First-principles data

We ran the study of a defect in HSE06 (with r2SCAN's lattice and size correction) on Ti incorporated on the Sn sublattice in Be₂Sn₂AsP₃ (space group C2, #5) and found that its HSE06 defect acceptor level above the VBM is 0.81 eV and its depth of the deepest CTL from the closest band edge (HSE06 hybrid functional) is 0.66 eV.

We ran r2SCAN+U with 3 eV on V on the (001) surface of HfV2O6 (space group C2/m) (on: cation, u: V 3) and found that its NH₃ adsorption energy at a metal or metalloid cation site is -0.97 eV.

When Na incorporated on the Cd sublattice in Cd₂ZnS₃ (space group Imm2, #44) is calculated with derived from HSE06, and from the study of a defect (r2SCAN, against HSE06's band edges, with one trapped carrier's self-interaction removed), the energy separation between the dopant's acceptor level and the closer band edge is 0.32 eV.

When Ba₂Ga₆O₁₁ (space group Pnnm, #58) (start: r²SCAN) is calculated with GW (G₀W₀@r2SCAN), the calculated energy gap is 5.3 eV.

We ran r2SCAN, against HSE06's band edges on Pd incorporated on the Ag sublattice in chalcopyrite silver indium sulfide (space group I4̄2d, #122) and found that its position of the defect's donor level below E_CBM is 1.01 eV, its energy separation between the deepest defect level and the nearest band edge is 0.45 eV, its classical carrier capture barrier ΔEb is 0.97 eV and its acceptor-related photoluminescence band maximum ħω_max is 0.83 eV.

We ran r2SCAN+rVV10 on the (100) surface of TiTa4Nb4 (space group I4/mmm) and found that its surface energy σ is 2.6 J m-2.

We ran r2SCAN+rVV10 on BaBS₃ (space group P2₁/c, #14) and found that its mass density is 3.23 g/cm3, its E_compound − E_competing phases is 32 meV atom⁻¹ and its cohesive energy (E_coh) is 4.86 eV/atom.

When γ-Cu₅Zn₈ is calculated with r2SCAN+rVV10, the net spin moment is 0.0 Bohr magnetons per atom.

When Hf3Te (space group I-4) is calculated with r2SCAN+rVV10, the bulk modulus K is 126 GPa.

When Li2GeO3 (Cmc21) is measured, the volume is 10.66 Å³/atom (diffraction). When Li2GeO3 (space group Cmc21) is calculated with HSE06+D3, the volume is 10 Å³ per atom.

When ZnSc₂Se₄ spinel is calculated with r2SCAN, the net spin moment is 0.0 Bohr magnetons per atom.

We ran r2SCAN+rVV10 on K2ZnCl4 (space group Pnma) and found that its mass density is 2.47 g/cm3, its E_compound − E_competing phases is 8 meV atom⁻¹ and its cohesive energy (E_coh) is 3.21 eV/atom.